{"compound": "elpasolite Cs₂NaBiF₆", "method": "SevenNet-l3i5 (machine-learned potential)", "remark": "without LO-TO splitting", "top zone-centre optical mode [cm-1]": 431}
{"compound": "InGaS2", "space_group": "P-6m2", "system": "-3% uniaxial strain along [0001]", "method": "PBE+D3(BJ)", "remark": "without LO-TO splitting", "top zone-centre optical mode [cm-1]": 333}
{"compound": "titanium nitride", "space_group": "Fm3̄m", "system": "on the lattice of ZrN", "method": "PBE", "remark": "without LO-TO splitting", "top zone-centre optical mode [cm-1]": 243}
{"compound": "GeBi2Te4", "space_group": "I-4m2", "method": "MACE-MPA-0 (machine-learned potential)", "remark": "without LO-TO splitting", "top zone-centre optical mode [cm-1]": 107, "experiment": "GeBi2Te4 (R-3m): highest zone-centre phonon 152 cm⁻¹ (single crystal, 300 K, Raman scattering)"}
{"compound": "hexagonal close-packed iridium", "system": "+2% biaxial strain in the (0001) plane, other dimensions held", "method": "GFN1-xTB (tight binding)", "remark": "without LO-TO splitting", "top zone-centre optical mode [cm-1]": 91}
{"compound": "ordered Nb₀.₅Ta₀.₅C", "space_group": "P4/mmm", "method": "r2SCAN", "remark": "without LO-TO splitting", "top zone-centre optical mode [cm-1]": 608}
{"compound": "Mg₃Cu₅S₇Se", "space_group": "P3m1", "method": "MACE-MPA-0 (machine-learned potential)", "remark": "without LO-TO splitting", "top zone-centre optical mode [cm-1]": 347}
{"compound": "ordered Ge₀.₂₅Si₀.₇₅O₂", "space_group": "C2/m", "method": "PBEsol", "remark": "without LO-TO splitting", "top zone-centre optical mode [cm-1]": 898}
{"compound": "Nb3TaO8", "space_group": "Cmmm", "method": "SevenNet-0 (machine-learned potential)", "remark": "without LO-TO splitting", "top zone-centre optical mode [cm-1]": 601}
{"compound": "PtLiSi", "space_group": "F4̄3m", "system": "+2% biaxial strain in the (001) plane", "method": "PBEsol", "remark": "without LO-TO splitting", "top zone-centre optical mode [cm-1]": 446}
{"compound": "NaCl-type tin monosulfide", "method": "PBEsol", "remark": "doubtful; without LO-TO splitting", "top zone-centre optical mode [cm-1]": 38}
{"compound": "B1 aluminum nitride", "system": "+0.8% biaxial strain in the (111) plane", "method": "PBE+D2", "remark": "without LO-TO splitting", "top zone-centre optical mode [cm-1]": 443, "experiment": "AlN (F-43m): highest zone-centre phonon 646 cm⁻¹ (film, infrared spectroscopic ellipsometry)"}
{"compound": "BiSbI₆", "system": "two-dimensional (2D) nanosheet, -0.8% biaxial strain in its plane", "method": "PBEsol", "remark": "without LO-TO splitting", "top zone-centre optical mode [cm-1]": 168}
{"compound": "YCd₃", "space_group": "Fm3̄m", "system": "at 3 GPa", "method": "optB88-vdW", "remark": "without LO-TO splitting", "top zone-centre optical mode [cm-1]": 159}
{"compound": "chalcopyrite magnesium silicon nitride", "space_group": "I4̄2d", "system": "-2.4% biaxial strain in the (001) plane", "method": "PBEsol", "remark": "without LO-TO splitting", "top zone-centre optical mode [cm-1]": 875, "experiment": "unstrained MgSiN2 (wurtzite-derived orthorhombic, Pna21): highest zone-centre phonon 1026 cm⁻¹ (powder, Raman)"}
{"compound": "Ga₂O₂Se", "space_group": "I4/mmm", "method": "LDA", "remark": "without LO-TO splitting", "top zone-centre optical mode [cm-1]": 659}